Simulation summary

Calculations on ZrTiO4 (I-4m2) (+2% biaxial strain in the (001) plane) with PBE yield a lowest zone-center optical phonon frequency (negative if imaginary) of -237.3 1/cm and a mean electronic dielectric constant ε_∞ of 5.606.
Calculations on Ge4Si5C5 (Cm) (-3.6% axial strain along [100] at fixed cross-section) with r2SCAN yield an average DOS within approximately ±0.4 eV of the Fermi level of 0.090 states/eV per atom, a ΔE vs. the undeformed cell of 15.93 meV/atom and a uniaxial stress σ (positive in tension) of -10.59 GPa.
With PBE, we obtain for a sheet of SrZrTe6 (+1.2% biaxial strain in its plane) a calculated E_g of 0.00 eV.
With r2SCAN, we obtain for Al2YLaO6 (P4/mmm) an atomic volume of 10.4 A^3/atom.
With LDA, we obtain for ZrCo6Ge6 (P6/mmm) (+1.6% biaxial strain in the (11-20) plane, other dimensions held) a calculated E_g of 0.00 eV.
With PBEsol, we obtain for La-123 (LaBCO) (P = 2.5 GPa) an atomic volume of 13.2 A^3/atom.
Experiment gives Ir (Fm-3m) at ambient pressure a = 3.839 Å (293 K) and a density of 22420 kg/m³ (at STP). With PBE, we obtain for fcc Ir (Fm-3m) (at 1.5 GPa) a lattice constant a of 3.868 Å, a mass density of 22.06 g cm⁻³, an avg. NN distance r_NN of 2.735 Å, a distance from iridium to the closest atom in its first coordination shell of 2.735 Å, a maximum first-shell Ir–neighbour separation r_max of 2.735 Å and a change in cell volume of -0.424 %.
With PBEsol, we obtain for FeNi3 (R-3m) (under biaxial strain of -0.5% in the (11-20) plane) a lattice constant c of 24.06 Å, a mass density of 9.175 g cm⁻³, an avg. NN distance r_NN of 2.452 Å, a distance from iron to the closest atom in its first coordination shell of 2.451 Å, a maximum first-shell Fe–neighbour separation r_max of 2.469 Å and an ε_⊥ (normal to the (11-20) plane) of 0.370 %.
With HSEsol, we obtain for a sheet of SnSSe (on the lattice of WSSe) (remark: doubtful: this k-mesh is coarse for a metal) a work function of 5.60 eV.
With WC, we obtain for ordered Hf0.25Zr0.75O2 (Pmmm) (P = 6 GPa) a CBM effective mass of 0.80 m_0.
Calculations on ordered CdSe0.5Te0.5 (R3m) with LDA (remark: doubtful: the gap is so narrow that the bands may be crossed or inverted) yield a calculated minimum vertical band gap of 0.035 eV.
With PBEsol, we obtain for ordered Cs0.5Rb0.5F (P4/mmm) a Voigt–Reuss–Hill shear modulus of 12.81 GPa, a modulus of elasticity (Hill average) of 34.02 GPa, a C11 of 50.32 GPa, a C12 of 39.93 GPa and a C13 of 7.55 GPa.
With PET-OMat-S (machine-learned potential), we obtain for SiGe (R3) a Voigt–Reuss–Hill shear modulus of 51.78 GPa, a modulus of elasticity (Hill average) of 125.3 GPa, a C11 of 146.2 GPa, a C12 of 43.65 GPa, a C13 of 24.92 GPa and a C33 of 169.5 GPa.
With PET-MAD-S 1.6 (machine-learned potential), we obtain for InSbSeTe2 (Imm2) an atomic volume of 29.6 A^3/atom.
When Pt5La (P6/mmm) is measured, the volume is 18.42 Å³/atom (diffraction). With PBEsol, we obtain for Pt5La (P6/mmm) an atomic volume of 18.3 A^3/atom.
Experiment gives PbLi (Pm-3m) a volume of 21.84 Å³/atom (diffraction). With PBE, we obtain for CsCl-type PbLi an atomic volume of 22.6 A^3/atom.